Pb2CdS3 (Immm), +3% biaxial strain in the (001) plane | HSE06 | atomic volume: 25.4 Å^3/atom
W2V3MoCr2 (I4mm, No. 107) | r²SCAN | N(E) within ~0.4 eV of E_F: 0.676 states/eV per atom | highest zone-center phonon frequency of the computed cell: 338.8 cm⁻¹ | ΔH_mix relative to WMo2Cr (P4mm) and WV2Cr (P4mm): -33.91 meV per atom
Ti5Mo (P-3m1, No. 164) | r2SCAN+SOC | calculated bandgap energy: 0.00 eV
CoAl2 (P-62m, No. 189) | mTASK | calculated bandgap energy: 0.00 eV
CaScPt2Ga2 (P-3m1) | GGA-PBEsol | atomic volume: 18.8 Å^3/atom
FeSb2 (Pnnm) | HSE06 | calculated bandgap energy: 0.83 eV; vs observed: band gap 0.03 eV (single crystal, thermally activated resistivity)
Mg4TeSe3 (Pm-3m), -1% biaxial strain in the (111) plane | GGA-PBEsol | lowest optical phonon frequency at Γ (imaginary shown as negative): 50.59 cm⁻¹
LuAl2N3 (Imm2, No. 44) | r²SCAN | static dielectric constant κ: 9.6